Simulation summary

| Compound | Space group | experimental value | Method | Cell volume per atom [Å³ per atom] |
|---|---|---|---|---|
| ordered Sn0.5Si0.25Ge0.25O2 | No. 44 | - | DFT-PBE | 11 |
| anatase hafnium oxide | - | HfO2 (P21/c): volume 11.53 Å³/atom (diffraction) | optB88-vdW | 14 |
| Cd2MgO3 | No. 8 | - | PBE+D3 | 15 |
| wurtzite AlN | P63mc | volume 10.43 Å³/atom (diffraction) | DFT-r2SCAN | 10 |
| Cs2O | R-3m | volume 33.10 Å³/atom (diffraction) | SevenNet-l3i5 (machine-learned potential) | 39 |
| TiNi4Si3 | No. 146 | - | DFT-r2SCAN | 12 |
| GaInO3 | No. 33 | GaInO3 (P63/mmc): volume 11.42 Å³/atom (diffraction) | SevenNet-0 (machine-learned potential) | 11 |
| ordered Na2AuSb0.5As0.5 | No. 38 | - | PET-OMat-S (machine-learned potential) | 25 |
| LaBi3 | Pm-3m | - | PET-MAD-S 1.6 (machine-learned potential) | 31 |
| PdAl2O4 | Fd-3m | - | DFT-PBEsol | 10 |
| SnPbSTe | No. 59 | - | DFT-PBEsol | 29 |
| PbSiC2 | No. 160 | - | DFT-PBE | 14 |
| In2GaSb3 | Imm2 | - | DFT-PBEsol | 32 |
| ScNaSTe | No. 160 | - | PET-OMAD-S (machine-learned potential) | 24 |
| AlIn3N4 | P-43m | - | DFT (LDA) | 14 |
| PdRb2C2 | No. 164 | volume 26.30 Å³/atom (diffraction) | PET-OMat-S+D3(BJ) (machine-learned potential) | 26 |